HSE06 run on WZr2Si2(100) surface (space group No. 127), 6.7-Å-thick slab finished: calculated Eg = 0.00 eV
vdW-DF3-opt1 run on Cu2SiTe4 (space group No. 121) finished: electronic DOS in a window of about ±0.4 eV centered on the Fermi energy = 0.609 states/eV per atom
HSE06 run on hexagonal WSi2 (space group No. 180), Tl incorporated on the Si sublattice, site fraction 1/18 (remark: doubtful: it includes the strain energy of another functional's geometry) finished: ΔE_sub = 3.78 eV
PBEsol run on AlCo2Si2 (space group No. 164), Ir incorporated on the Al sublattice, site fraction 1/6 finished: ΔE_sub = 2.20 eV
PBEsol run on CuNi3Fe2(110) surface (space group No. 123), 7.0-Å-thick slab finished: electronic DOS in a window of about ±0.2 eV centered on the Fermi energy = 1.034 states/eV per atom, spin polarisation of the electronic states near the Fermi level = -63.15 %, largest atomic spin magnetic moment = 2.936 Bohr magnetons
HSE06 run on Zr8NO2(10-10) surface (space group No. 164), 17.5-Å-thick slab finished: electronic DOS in a window of about ±0.2 eV centered on the Fermi energy = 0.539 states/eV per atom
SOGGA run on Ag2ClF2 (space group No. 70), Br incorporated on the Cl sublattice, site fraction 1/6 finished: electronic DOS in a window of about ±0.4 eV centered on the Fermi energy = 0.543 states/eV per atom
PET-OMat-S (machine-learned potential) run on Cu2AgAu (space group No. 47) finished: frequency of the lowest Γ-point optical mode (negative values denote imaginary frequencies) = 76.63 cm⁻¹
PBEsol run on Pt5Ni, (010) film, about 12 Å thick, with Pd for the outermost Pt finished: electronic DOS in a window of about ±0.2 eV centered on the Fermi energy = 1.705 states/eV per atom, spin polarisation of the electronic states near the Fermi level = -32.54 %, largest atomic spin magnetic moment = 0.805 Bohr magnetons
PBEsol run on alpha-Si3N4 finished: heat of formation = -1.22 eV/atom; vs experimental value: formation enthalpy -828.7 kJ/mol (powder, 298.15 K, fluorine combustion calorimetry)
r2SCAN run on Ag3NO3Se (space group No. 161), Pt incorporated on the Ag sublattice, site fraction 1/12 finished: unit cell dimension c = 11.70 angstrom, mean distance between the dopant and its 2 nearest neighbours = 2.020 angstrom, ΔV/V (per-atom volumes) = 0.055 %
LDA run on CoNiIn6 (space group Pmn21) (remark: doubtful: the average over energy may be far from the value at the Fermi level itself, and can even change the other way) finished: electronic DOS in a window of about ±0.4 eV centered on the Fermi energy = 0.503 states/eV per atom
r2SCAN run on Ru2Sc3Mg(110) surface (space group No. 123), 4.5-Å-thick slab finished: surface energy = 1.60 J m-2
r2SCAN run on Al5Rh4Ti (space group No. 123), neutral Al vacancy defect (site 2 of 3), supercell size: 40 atoms finished: electronic DOS in a window of about ±0.4 eV centered on the Fermi energy = 0.342 states/eV per atom
PBEsol run on V3W2Mo3 (space group Immm) finished: V/N = 14.5 A^3/atom
PBEsol+DMFT run on GaRhSr(100) surface (space group No. 129), 8.7-Å-thick slab finished: max. long-lived d moment (PM state) = 0.039 Bohr magnetons, largest equal-time local magnetic moment of any d shell = 1.116 Bohr magnetons, ratio of the quasiparticle effective mass to the band mass = 1.042
r2SCAN run on NiCo3(100) surface (space group No. 139), 7.0-Å-thick slab finished: surface energy = 2.57 J m-2
HSE06 run on Sn6LaMg (space group No. 123), neutral La vacancy defect, relative to the pure elements, supercell of 32 atoms (remark: doubtful: it includes the strain energy of another functional's geometry) finished: formation energy = 3.41 eV
r2SCAN+rVV10 run on Bi2FeF8(001) surface (space group No. 12), 8.8-Å-thick slab finished: largest atomic spin magnetic moment = 3.556 Bohr magnetons
r2SCAN+SOC run on ZnPtCe(001) surface (space group No. 62), 4.0-Å-thick slab (remark: doubtful: it includes the strain energy of another functional's geometry) finished: surface energy = 1.23 J m-2
HISS run on Mg14ZnSi (space group P-6m2), neutral Mg vacancy (next to 10 Mg and 2 Zn), 32-atom cell finished: electronic DOS in a window of about ±0.4 eV centered on the Fermi energy = 0.329 states/eV per atom
HSE06 run on double perovskite La2LiSbO6(010) surface, 11.5-Å-thick slab finished: conduction band minimum below the vacuum level = 2.60 eV
PBEsol run on Sn2PdCo(10-10) surface (space group No. 164), 6.8-Å-thick slab finished: electronic DOS in a window of about ±0.2 eV centered on the Fermi energy = 0.663 states/eV per atom
HISS run on Ru2ZrGe2 (space group No. 139) finished: electronic DOS in a window of about ±0.4 eV centered on the Fermi energy = 0.246 states/eV per atom, shear modulus (VRH average) = 78.37 GPa, VRH Young's modulus = 208.0 GPa, C11 = 300.3 GPa, C12 = 152.1 GPa, C13 = 143.8 GPa